DFT results

PET-OMat-S (machine-learned potential) gives In₃Ga₂N₄As in #44 a mean atomic volume of 16 A^3/atom.
DFT (PBE) predicts that Cd₅HgS₃Se₃ in #8 has a mean atomic volume of 28 A^3/atom.
PET-OMat-S (machine-learned potential) predicts that ZrVN2 in P4/mmm has a mean atomic volume of 11 A^3/atom.
r²SCAN+D3(BJ) gives beta-BiI (uniaxially strained by +0.5% along [100]) a mean atomic volume of 41 A^3/atom. Experimentally, unstrained BiI (C2/m) has a volume of 39.78 Å³/atom (diffraction).
PW91 gives Sn₃Ge in #115 (ε_biax = -1.6% in the (001) plane) a mean atomic volume of 33 A^3/atom.
PBE+D4 gives alpha-MgH2 in P42/mnm (at 8 GPa) a mean atomic volume of 9 A^3/atom. As measured, MgH2 (P42/mnm) at ambient pressure has a volume of 10.27 Å³/atom (diffraction).
DFT (PBE) predicts that La3YMn4Si4 in P4mm has a mean atomic volume of 20 A^3/atom.
PBE+D3(BJ) predicts that WMoSe₄ in #11 (uniaxially strained by +1.2% along [100]) has a mean atomic volume of 20 A^3/atom.
DFT (PBE) predicts that InGa₅N₆ in #8 (ε_biax = -2% in the (001) plane) has a mean atomic volume of 12 A^3/atom.
DFT (PBE) gives Ru₃Rh₂ in #12 a mean atomic volume of 14 A^3/atom.
DFT (PBEsol) predicts that fluorite-type LuH2 in Fm-3m (-3% biaxial strain in the (001) plane) has a mean atomic volume of 10 A^3/atom. Experimentally, unstrained LuH2 (Fm-3m) has a volume of 10.62 Å³/atom (diffraction).
DFT (PBEsol) gives BiTiO₃ in #221 (at p = 6 GPa) a mean atomic volume of 12 A^3/atom.